{"compound": "monoclinic NbS2Cl2", "space_group": "C2/m", "method": "r2SCAN+D4", "electron DOS mass [m_0]": 2.45, "smallest vertical gap to the next band up among states near the conduction band edge [eV]": 0.43, "effective electron mass mn* in the direction of lowest mass [m_0]": 1.25, "largest principal value of the conduction-band effective mass tensor [m_0]": 3.97, "energy separation to the next conduction band at the CBM [eV]": 0.63, "valence-band DOS effective mass [m_0]": 4.22}
{"compound": "tetragonal LaOBr", "space_group": "P4/nmm", "method": "DFT-PBEsol", "computed direct gap Eg^dir [eV]": 3.56, "experimental value": "band gap 5.35 eV (powder, diffuse reflectance)"}
{"compound": "orthorhombic WO2Cl2", "space_group": "Fmm2", "method": "DFT-HSE06", "computed direct gap Eg^dir [eV]": 3.56, "experimental value": "WO2Cl2 (Cc): band gap 2.8 eV (UV-vis diffuse reflectance)"}
{"compound": "trigonal Ca3N", "space_group": "P-3m1", "method": "DFT-PBEsol", "ρel-ph (T = 300 K, lowest-resistivity direction) [μΩ-cm]": 6.94, "ratio of the resistivity along the least conductive direction to that along the most conductive": 28.18, "resistivity due to phonon scattering at 77 K, calculated with Ziman's formula [μΩ-cm]": 1.39, "phonon-limited TCR at 300 K [% per K]": 0.38, "Drude scattering time τ at 300 K [fs]": 78.6, "DFT-PBEsol intraband plasma frequency [eV]": 2.47}
{"compound": "tetragonal PaSiTe", "space_group": "I4/mmm", "method": "r2SCAN+rVV10", "magnetization M [μ_B/atom]": 0.0}
{"compound": "NbO2(ClO2)", "space_group": "P21", "method": "DFT-PBEsol", "remark": "without LO-TO splitting", "maximum zone-center phonon frequency (no LO-TO splitting) [cm^-1]": 913}
{"compound": "CdZnSe2", "space_group": "R3m", "method": "r2SCAN+rVV10 with independent particles and r2SCAN+rVV10's gap, where absorption reaches 1 per μm", "photon energy at α = 1 × 10⁴ cm⁻¹ [eV]": 1.30}
{"compound": "tetragonal CaIn2Te4", "space_group": "I-42m", "method": "r2SCAN+rVV10", "electron DOS mass [m_0]": 0.17, "effective electron mass mn* in the direction of lowest mass [m_0]": 0.17, "largest principal value of the conduction-band effective mass tensor [m_0]": 0.21, "energy separation to the next conduction band at the CBM [eV]": 1.25, "valence-band DOS effective mass [m_0]": 5.27, "smallest principal effective mass of holes [m_0]": 1.10}
{"compound": "orthorhombic AuTe2Cl", "space_group": "Cmcm", "method": "DFT-HSE06", "computed energy band gap [eV]": 0.3}
{"compound": "rhombohedral PtO2", "space_group": "R-3m", "method": "r2SCAN+rVV10", "electron DOS mass [m_0]": 3.272, "effective electron mass mn* in the direction of lowest mass [m_0]": 0.886, "largest principal value of the conduction-band effective mass tensor [m_0]": 1.158, "energy separation to the next conduction band at the CBM [eV]": 1.64, "valence-band DOS effective mass [m_0]": 6.95, "smallest principal effective mass of holes [m_0]": 2.078}
{"compound": "monoclinic Li3CrO3F", "space_group": "P2/m", "method": "r2SCAN+U", "ΔHf [eV/atom]": -2.4}
{"compound": "rhombohedral Ba3W2O9", "space_group": "R-3c", "method": "r2SCAN, of the electrons alone, at long wavelengths", "RI": 1.977, "birefringence": 0.027}
{"compound": "monoclinic CuBeF4", "space_group": "P2_1/c", "method": "PBEsol+U", "remark": "without LO-TO splitting", "maximum zone-center phonon frequency (no LO-TO splitting) [cm^-1]": 871}
{"compound": "trigonal Dy2MgO2Cl4", "space_group": "P-3m1", "method": "r2SCAN+rVV10", "remark": "4f moments left out", "magnetization M [μ_B/atom]": 0.0}
{"compound": "hexagonal Nb4SnSiC2", "space_group": "P-6m2", "method": "DFT-r2SCAN", "ΔHf [eV/atom]": -0.5}
{"compound": "orthorhombic ZnCN2", "space_group": "Cmc2_1", "system": "temperature: 300", "method": "Boltzmann equation in PET-MAD (on a structure that the potential relaxed and DFT didn't)", "phonon mean free path at 50% cumulative lattice thermal conductivity at 300 K (BTE, machine-learning potential) [nm]": 27.1}
{"compound": "monoclinic Na3Cu4Se4", "space_group": "C2/m", "method": "r2SCAN+rVV10", "magnetization M [μ_B/atom]": 0.0}
{"compound": "cubic AgBiS2", "space_group": "Fd-3m", "method": "r2SCAN+D4", "crystal density [g cm⁻³]": 7.18, "energy above the convex hull of competing phases [meV per atom]": 3, "experimental value": "AgBiS2 (matildite, P-3m1): density 6.9 g/cm³ (measured density)"}
{"compound": "Th3AlC", "space_group": "Pm-3m", "method": "r2SCAN, for the best-conducting or the mean polarisation", "lowest plasmon energy ħω_p (highest-conductivity or averaged polarization) [eV]": 8.92}
{"compound": "orthorhombic LaLuAl2O6", "space_group": "Pmc2_1", "method": "DFT-r2SCAN", "compression modulus [GPa]": 203}
{"compound": "monoclinic P4O9", "space_group": "Pm", "method": "DFT-r2SCAN", "average volume per atom [A^3/atom]": 12}
{"compound": "hexagonal Ti3FeBe3Si2", "space_group": "P-62m", "system": "NSP calculation", "method": "DFT-r2SCAN", "crystal density [g cm⁻³]": 4.22, "cohesive energy per atom [eV/atom]": 4.78, "density of states at the Fermi energy [per eV per atom]": 0.465}
{"compound": "cubic CuSn2", "space_group": "Pa-3", "method": "DFT-r2SCAN", "magnetization M [μ_B/atom]": 0.0}
{"compound": "orthorhombic SmMn3Sb3", "space_group": "Cmcm", "method": "DFT-r2SCAN", "remark": "4f moments left out", "magnetization M [μ_B/atom]": 0.0}
{"compound": "orthorhombic CsF3", "space_group": "Cmcm", "method": "DFT-r2SCAN", "average volume per atom [A^3/atom]": 19}
{"compound": "hexagonal Cs6HgC48", "space_group": "P6/mmm", "method": "DFT-r2SCAN", "average volume per atom [A^3/atom]": 14}
{"compound": "tetragonal Sc2BC2", "space_group": "I4/mmm", "method": "DFT-r2SCAN", "root mean square Fermi velocity [10⁵ m/s]": 4.49, "middle plasma frequency divided by the lowest": 1.0}
{"compound": "cubic PdBe4Zn", "space_group": "F-43m", "method": "phonons alone in PBEsol, at 300 K", "300 K mean free path of conduction electrons [nm]": 17.1}
{"compound": "matlockite (PbClF)", "space_group": "P4/nmm", "method": "DFT-r2SCAN", "highest zone-centre vibrational wavenumber excluding the longitudinal-optical (LO) shift [cm^-1]": 293, "wavenumber of the most intense Raman band in the 120–400 cm⁻¹ region [cm^-1]": 163, "Raman efficiency of the most intense line between 120 and 400 cm⁻¹ [10⁻⁹ per cm and steradian]": 174.6, "total Raman efficiency S_tot in the 120–400 cm⁻¹ window without LO lines [10⁻⁹ per cm and steradian]": 388.0, "Raman area ratio A_peak/A_total (strongest peak within 120–400 cm⁻¹ over full spectrum) [%]": 38}
{"compound": "monoclinic LiAsH2", "space_group": "C2", "method": "r2SCAN+rVV10", "average volume per atom [A^3/atom]": 16}
{"compound": "tetragonal CuIn2", "space_group": "P4/mmm", "method": "DFT-r2SCAN", "ΔHf [eV/atom]": 0.0}
{"compound": "Bi2IBr", "space_group": "C2/m", "method": "r2SCAN+D4", "crystal density [g cm⁻³]": 6.66, "energy above the convex hull of competing phases [meV per atom]": 17}